Simulation summary

Pt$_2$ZnHgSi$_4$ [P-3m1]; DFT (PBEsol); volume 17.6 Å³/atom
Na$_2$BaCdSb$_2$ [Pmc2$_1$]; DFT (PBEsol); density 4.910 g/cm³; mean distance to the nearest neighbour 3.123 Å; lattice constant a 4.859 Å; lattice constant b 9.034 Å; lattice constant c 8.309 Å; mean distance from Ba to its 16 nearest neighbours 3.807 Å
LaScO$_3$ [R-3c]; PW91 (remark: doubtful); electron effective mass 1.20 m_e
(001)-oriented B33 ZrNi surface, 4.0-Å-thick slab; DFT (PBEsol); surface energy 2.03 J/m2
Sc$_2$InN$_3$ [P2$_1$/m], V$_\text{In}$ (q = 0), 24-atom supercell, elemental reference states; SevenNet-l3i5 (machine-learned potential); formation energy 3.26 eV
Si$_7$Ge$_6$Sn [Cm], Al$_\text{Si}$ (site 6 of 7), 1/21 substitution; PET-OMat-S (machine-learned potential); substitution energy 0.12 eV
SnS2 [Fd-3m]; r2SCAN+D3(BJ); calculated widest gap near the Fermi level 1.496 eV; calculated gap between filled and empty levels 1.496 eV [observed: SnS2 (P-3m1): band gap = 2.14 eV (300 K, optical absorption)]
La6PbSn [P4/mmm], Ca substituting for La (next to 8 La, 2 Pb and 2 Sn), 4.17% Ca; DFT (PBE); lattice constant a 5.079 Å; lattice constant c 10.12 Å; mean distance from the doped site to its 12 nearest neighbours 3.591 Å; change in volume per atom -0.118 %
rock-salt TiN, Mo$_\text{Ti}$, 1/16 substitution; DFT-LDA (remark: doubtful); substitution energy 3.16 eV
WMoO$_6$ [Amm2], atomically thin sheet, layer number N = 1; DFT (PBE) (remark: doubtful); work function 8.66 eV
corundum (Al$_2$O$_3$), (0001) surface, 4.4-Å-thick slab; PBE0@PBE; calculated band gap 5.78 eV [observed: bulk Al2O3 (sapphire, R-3c): band gap = 8.86 eV (perpendicular orientation)]
BiSbS$_3$ [P2$_1$/m], atomically thin sheet, layer count 2; r2SCAN+D3(BJ)-ATM; calculated smallest direct gap 1.112 eV
(100)-oriented WGeSi surface [I4mm], 4.9-Å-thick slab; DFT (PBE); density of states within about 0.2 eV of the Fermi level 0.493 states/eV per atom
SnBiSbTe$_4$ [C2/m], atomically thin sheet, layer number N = 1; HSE06@PBE (remark: doubtful); electron affinity 4.07 eV
Ti$_4$Al$_2$CN [P-3m1]; DFT (PBE); volume 13.6 Å³/atom
Mo$_3$GeSi$_5$ [Fmm2]; DFT-LDA; density of states within about 0.4 eV of the Fermi level 0.138 states/eV per atom
ZrSnS$_4$ [P2/m], atomically thin sheet, layer number N = 1; DFT-LDA; ionization potential 6.70 eV
Fe2CoNi [P4/mmm], (110) surface, 3.4 Å film; DFT (PBE); work function 4.32 eV
zinc-blende InP [F-43m]; PET-OMat-S (machine-learned potential); longitudinal speed of sound in a polycrystal 4.653 km/s; transverse speed of sound in a polycrystal 2.590 km/s; elastic Debye temperature 288.2 K [observed: longitudinal speed of sound = 5.13 km/s (zincblende, 300 K), transverse speed of sound = 3.1 km/s (zincblende, 300 K), Debye temperature = 424 K (zincblende, 200 K, calorimetric)]
In$_4$GaSb$_5$ [R3m]; PET-OMAD-S (machine-learned potential); volume 33.4 Å³/atom
Nb$_2$CN [P-3m1], V$_\text{Nb}$ (q = 0), 36-atom simulation cell; r2SCAN meta-GGA; density of states within about 0.4 eV of the Fermi level 0.345 states/eV per atom
In$_3$PAsSb [Pm], In$_\text{As}$ (q = 0) (site 1 of 2), 24-atom supercell, elemental reference states; DFT-LDA (remark: doubtful: it includes the strain energy of another functional's geometry); formation energy 1.23 eV
PtS$_2$ [P-3m1], atomically thin sheet, layer count 3; LDA+SOC; ionization potential 5.60 eV
AgSb2AlTe5 [P3m1]; r2SCAN+rVV10; density of states within about 0.4 eV of the Fermi level 0.214 states/eV per atom
(100)-oriented GaAl$_2$Sb$_3$ surface [Imm2], 8.7-Å-thick slab; DFT (PBEsol); electron affinity 4.16 eV
PdSe$_2$ [Pa-3], V$_\text{Se}$ (q = 0), 24-atom simulation cell; r2SCAN meta-GGA; density of states within about 0.4 eV of the Fermi level 0.579 states/eV per atom
NiCuAl3 [P3m1], (11-20) surface, 8.1 Å film; PET-OMat-S (machine-learned potential); surface energy 1.40 J/m2
1T-HfS$_2$; PBE+D3(BJ); calculated band gap 0.85 eV [observed: band gap = 1.9 eV]
(111)-oriented cubic Rb$_2$PtI$_6$ surface, 6.4-Å-thick slab; HSE06@PBE; electron affinity 4.42 eV
Cu$_2$InAlO$_4$ [C2/m]; SevenNet-l3i5 (machine-learned potential) (remark: without LO-TO splitting); highest zone-center phonon 699 cm-1
(110)-oriented CsTlClI surface [P4mm], 10.3-Å-thick slab; HSE06@PBE; calculated band gap 3.54 eV
Ti2NbMoN4 [P-3m1], W substituting for Mo, 1 in 4; MACE-MPA-0 (machine-learned potential); substitution energy 0.27 eV